Task: estimate the DFT (r2SCAN) result for In2MoO6 [P321].
Answer: theoretical min. direct gap 2.43 eV

Q: What does hybrid DFT (HSE06) give for Lu3MgZrN5 [Cm]?
A: The theoretical min. direct gap is 1.99 eV.

Task: estimate the hybrid DFT (HSE06) result for SrFeO2 [Cmcm].
Answer: theoretical min. direct gap 3.34 eV

Q: What does hybrid DFT (HSE06) give for Ni3CoO4 [R-3m]?
A: The theoretical min. direct gap is 4.11 eV and the E_compound − E_competing phases is 11 meV atom⁻¹.

As measured, B2O3 (amorphous) has a density of 1812 kg/m³, or 1.812 g/cm³ (298 K).
Q: What does PBE0 give for B2O3 [P32]?
A: The theoretical min. direct gap is 11.31 eV and the theoretical density is 3.16 g/cm³.

Experiment gives BaSbO3 (Fm-3m) a smallest direct gap of 2.54 eV (breathing-distorted cubic perovskite, powder, 300 K, diffuse reflectance spectroscopy).
Task: estimate the r2SCANh result for BaSbO3 [Fm-3m].
Answer: theoretical min. direct gap 2.77 eV, theoretical density 6.73 g/cm³ and E_compound − E_competing phases 82 meV atom⁻¹

As measured, PbO (P4/nmm) has a smallest direct gap of 2.84 eV (300 K, optical absorption) and a band gap of 1.9 eV (litharge (α, tetragonal)).
Q: What does hybrid DFT (HSE06) give for tetragonal PbO?
A: The theoretical min. direct gap is 3.23 eV and the theoretical SOC-corrected band gap is 1.84 eV.

Q: What does DFT (r2SCAN) give for AlTi3O6 [Pna21]?
A: The theoretical min. direct gap is 0.10 eV.

Task: estimate the r2SCAN+U result for CoGaNbO6 [C2].
Answer: theoretical min. direct gap 1.81 eV

Task: estimate the r2SCAN+rVV10 result for BiAsS3 [Pnma].
Answer: theoretical min. direct gap 0.89 eV

Q: What does DFT (r2SCAN) give for Ba2MnAlN3 [P21]?
A: The theoretical min. direct gap is 1.00 eV.

Q: What does hybrid DFT (HSE06) give for Cd4AsPI2 [I-42m]?
A: The theoretical min. direct gap is 1.57 eV and the theoretical SOC-corrected band gap is 1.45 eV.

Experiment gives CuScO2 (3-layer polytype, R-3m) an optical gap of 3.88 eV (powder, UV-vis absorption spectra).
Q: What does DFT (r2SCAN) give for hexagonal delafossite CuScO2 (no spin)?
A: The theoretical min. direct gap is 2.57 eV.

Task: estimate the hybrid DFT (HSE06) result for Nb2VS4 [Pbcm].
Answer: theoretical min. direct gap 0.65 eV

Task: estimate the r2SCAN+U+rVV10 result for KMn3O6 [Cmcm].
Answer: theoretical min. direct gap 1.41 eV

Task: estimate the r2SCAN+U+rVV10 result for PbMnO(BO3) [Pnma].
Answer: theoretical min. direct gap 1.11 eV